First-principles data

| Crystal | Symmetry | System | Theory | Result | measured |
|---|---|---|---|---|---|
| Co5Ga3Sn2 intermetallic | Cmcm | - | r²SCAN | net magnetic moment μ 0.00 μB/atom | - |
| MgAgGa2 intermetallic | C2/c | - | r²SCAN | real part of the dielectric function at 633 nm -26; ε2 at 633 nm 25 | - |
| ZrWAl intermetallic | Imma | - | r²SCAN | bulk resistivity times mean free path along the axis where the product is largest 13.2 ×10⁻¹⁶ Ω m² | - |
| Bi3Se2S2 | C2/m | - | r2SCAN+rVV10 | minimum Bi–S interatomic distance 2.78 Å; minimum Bi–Se interatomic distance 2.94 Å | - |
| potassium neptunium chloride K2NpCl7 | C2/c | - | r2SCAN+U | 3p-projected electron count per K site in the occupied bands 6.0; mean energy of the filled potassium 3p states measured from the valence band edge -11.71 eV; 6d-projected electron count per Np site in the occupied bands 2.4; 5f-projected electron count per Np site in the occupied bands 3.6; mean energy of the filled neptunium 5f states measured from the valence band edge -1.66 eV; 3p-projected electron count per Cl site in the occupied bands 5.4 | - |
| Sr2MgAu2Zn intermetallic | Ibam | - | r²SCAN | 5d-projected electron count per Au site in the occupied bands 9.8; gold 5d band centre (filled states only, Fermi level at zero) -4.86 eV; 3d-projected electron count per Zn site in the occupied bands 10; zinc 3d band centre (filled states only, Fermi level at zero) -7.48 eV | - |
| Sr3Pd20P6 | Fm-3m | - | r²SCAN | Sr 4d PDOS at EF (states/eV/Sr atom) 0.27; Pd 4d PDOS at EF (states/eV/Pd atom) 0.23; P 3p PDOS at EF (states/eV/P atom) 0.35 | - |
| MnH10As4O16 | P-1 | - | r2SCAN+U+rVV10 | average Bader volume of Mn 9.8 Å3; average Bader volume of H 1.5 Å3; average Bader volume of As 7.9 Å3; average Bader volume of O 16.9 Å3 | - |
| Dy11Ni4In9 intermetallic | Cmmm | - | r²SCAN | minimum Dy–Ni interatomic distance 2.73 Å; minimum Ni–In interatomic distance 2.94 Å; minimum Dy–In interatomic distance 3.12 Å | - |
| sodium platinum neptunium oxide NaPtNpO6 | P-31c | - | r2SCAN + SOC | spin-splitting energy ΔE (VB) 0.00 meV; linear spin-splitting coefficient for holes 0.00 eV Å; spin-orbit-induced spin splitting in the conduction band 0.00 meV; spin-splitting coefficient αCB 0.00 eV Å | - |
| indium gallium oxide InGaO3 | R-3 | - | HSE06 | theoretical band gap Eg 3.42 eV | InGaO3 (β-Ga2O3 type, C2/m): band gap 3.3 eV (approximate) |
| Cu3Zn3(AsO4)4 | P2_1/c | - | r2SCAN+U | volume per atom 12.0 Å^3/atom | - |
| Sr2YIrO6 | Fm-3m | - | r²SCAN | CIELAB lightness 47; colour parameter a* -3; CIELAB b* -11; colour coordinate C* (CIELAB) 12 | - |
| TiRh2Cu | Pmmn | - | r²SCAN | absorption cross section per unit volume of a small sphere in water from 400 to 700 nm 7.9 μm²/μm³; absorption cross section per unit volume of a small sphere in water from 700 to 1350 nm 4.0 μm²/μm³ | - |
| barium zinc fluoride Ba2Zn7F18 | P-1 | - | r2SCAN shifted to the HSE06 gap | refractive index in the long-wavelength limit 1.52; high-frequency relative permittivity 2.31; n at 589 nm 1.53; long-wavelength refractive-index anisotropy 0.011; refractive-index anisotropy at 589 nm 0.011; V-number 92 | - |
| Y3CSb | Cmcm | - | r²SCAN | total DOS at the Fermi energy calculated with SOC 0.65 per eV per atom | - |
| Sr2Pd4As3 | I-4m2 | - | r²SCAN | C11 133 GPa; C12 68.8 GPa; C13 69.2 GPa; C33 152 GPa; C44 31.8 GPa; C66 29.6 GPa | - |
| scandium iron boride ScFe3B2 | P6/mmm | - | r²SCAN | imaginary part of the interband dielectric function at 0.5 eV 62; imaginary part of the interband dielectric function at 0.75 eV 43; imaginary part of the interband dielectric function at 1 eV 35; imaginary part of the interband dielectric function at 1.25 eV 34; imaginary part of the interband dielectric function at 1.5 eV 29; imaginary part of the interband dielectric function at 2 eV 19 | - |
| gallium tin telluride GaSn4Te5 | Immm | - | r2SCAN+rVV10 | principal EFG component Vzz at the Ga site -0.31 ×10²¹ V/m²; electric field gradient asymmetry η at the gallium nucleus 0.51; abs(CQ) for Ga 1.28 MHz; highest Ga NQR frequency 0.666 MHz | - |
| sodium rhodium uranium sulfide Na2Rh2US6 | C2/m | - | r²SCAN | ⟨q_Bader⟩(Na) 0.86 e; ⟨q_Bader⟩(Rh) 0.59 e; ⟨q_Bader⟩(U) 2.08 e; ⟨q_Bader⟩(S) -0.83 e | - |
| Hf5N4 | R-3m | - | r²SCAN | N(EF) 0.46 per eV per atom | - |
| SrLa2Sn2 | P4/mbm | - | r²SCAN | absorption cross section per unit volume of a small sphere in water from 400 to 700 nm 17 μm²/μm³; absorption cross section per unit volume of a small sphere in water from 700 to 1350 nm 4.4 μm²/μm³ | - |
| Ca3Al8 intermetallic | Immm | - | r²SCAN | imaginary part of the interband dielectric function at 0.5 eV 46; imaginary part of the interband dielectric function at 0.75 eV 21; imaginary part of the interband dielectric function at 1 eV 16; imaginary part of the interband dielectric function at 1.25 eV 17; imaginary part of the interband dielectric function at 1.5 eV 25; imaginary part of the interband dielectric function at 2 eV 22 | - |
| Y6P5Te | C2/m | - | r²SCAN | real part of the dielectric function at 633 nm 11; ε2 at 633 nm 7.0 | - |
| Sr8Fe3N8 | C2/m | - | r²SCAN | average Bader volume of Sr 19.0 Å3; average Bader volume of Fe 19.8 Å3; average Bader volume of N 18.3 Å3 | - |
| Ag3OsBr6Cl2 | C2/m | - | HSE06 | theoretical smallest direct gap 0.36 eV | - |
| palladium gold antimonide Pd9Au2Sb | P4/mmm | 121Sb Mössbauer effect | r²SCAN | Sb isomer shift relative to InSb 1.12 mm/s; antimony nuclear quadrupole coupling e²Qq 1.77 mm/s; principal EFG component Vzz at the Sb site -4.04 ×10²¹ V/m²; electric field gradient asymmetry η at the antimony nucleus 0.00 | - |
| La4NiZn intermetallic | P2_1/m | - | r²SCAN | theoretical band gap Eg 0.00 eV | - |
| yttrium ruthenium silicide Y2Ru3Si5 | P4/mnc | - | r²SCAN | N(EF) 0.24 per eV per atom | - |
| LaY2Pd2AgIn3 | Amm2 | - | r²SCAN | bare intraband plasma frequency ħω_p 3.34 eV; minimum unscreened plasma energy over polarizations 2.45 eV; lowest plasmon excitation energy 11.75 eV; solar absorptance at zero transmittance 43 %; visible light transmittance of a 10 nm film 25 %; width of the hyperbolic region 0.00 eV | - |
| alpha-IrSn4 | - | - | r²SCAN | volume per atom 23.3 Å^3/atom | IrSn4 (I41/acd): volume 22.66 Å³/atom (diffraction) |
| LaRuZn3 intermetallic | P2_1/m | - | r²SCAN | abs(CQ) for Ru 111 MHz; highest Ru NQR frequency 31.8 MHz | - |